First-principles data

Calculations on Ti₄ZrN₄ [I4/m, no. 87] (-3% (001) biaxial strain) with GFN1-xTB (tight binding) (remark: without LO-TO splitting) yield a highest optical phonon frequency at Γ of 575 1/cm.
With hybrid DFT (HSE06), we obtain for KCuH₂ [C2/m, no. 12] (remark: without LO-TO splitting) a highest optical phonon frequency at Γ of 1348 1/cm.
With PET-OMat-S+D3(BJ) (machine-learned potential), we obtain for Mg2CdZnO4 [P-4m2] (remark: without LO-TO splitting) a highest optical phonon frequency at Γ of 611 1/cm.
With rVV10, we obtain for ZrSn₂S₂Se₄ [C2/m, no. 12] (at 1 GPa) (remark: without LO-TO splitting) a highest optical phonon frequency at Γ of 284 1/cm.
With hybrid DFT (HSE06), we obtain for CdMn2ZrO6 [R3] (remark: without LO-TO splitting) a highest optical phonon frequency at Γ of 645 1/cm.
Calculations on ZnPb₂HgS₄ [P4̄2m, no. 111] with DFT (LDA) (remark: without LO-TO splitting) yield a highest optical phonon frequency at Γ of 297 1/cm.
Calculations on KSbF6 [R-3] with DFT (r2SCAN) (remark: without LO-TO splitting) yield a highest optical phonon frequency at Γ of 640 1/cm.
Calculations on fct iron platinum (at 3 GPa) with DFT (r2SCAN) (remark: without LO-TO splitting) yield a highest optical phonon frequency at Γ of 247 1/cm.
With optB88-vdW, we obtain for orthorhombic germanium monosulfide [Pnma, no. 62] ([010]–[100] shear strain: +4.5%) (remark: without LO-TO splitting) a highest optical phonon frequency at Γ of 312 1/cm.
With r2SCAN+D3(BJ), we obtain for Sn3SeS5 [P3m1] (+1.5% biaxial strain in the (0001) plane, other dimensions held) (remark: without LO-TO splitting) a highest optical phonon frequency at Γ of 345 1/cm.
With PET-OMat-S (machine-learned potential), we obtain for YCd2 [P6/mmm] (remark: without LO-TO splitting) a highest optical phonon frequency at Γ of 151 1/cm.
Calculations on Zn₂Hg₄Se₃S₃ [P1, no. 1] with Stillinger-Weber (force field) (remark: without LO-TO splitting) yield a highest optical phonon frequency at Γ of 431 1/cm.
In experiments on GaN (P63mc), the highest zone-centre phonon is 692 cm⁻¹ (300 K, inelastic x-ray scattering). Calculations on wurtzite gallium nitride with PET-MAD-S 1.6 (machine-learned potential) (remark: without LO-TO splitting) yield a highest optical phonon frequency at Γ of 682 1/cm.
Calculations on Rb₂AuBr [Fm3̄m, no. 225] (at the lattice parameters of Cs₂AuBr) with DFT-PBEsol (remark: without LO-TO splitting) yield a highest optical phonon frequency at Γ of 61 1/cm.
With hybrid DFT (HSE06), we obtain for La₂Ga₂O₂Se₃S [Pmc2₁, no. 26] (remark: without LO-TO splitting) a highest optical phonon frequency at Γ of 687 1/cm.
Calculations on HfV₂B₆ [P6/mmm, no. 191] with DFT-PBEsol (remark: without LO-TO splitting) yield a highest optical phonon frequency at Γ of 993 1/cm.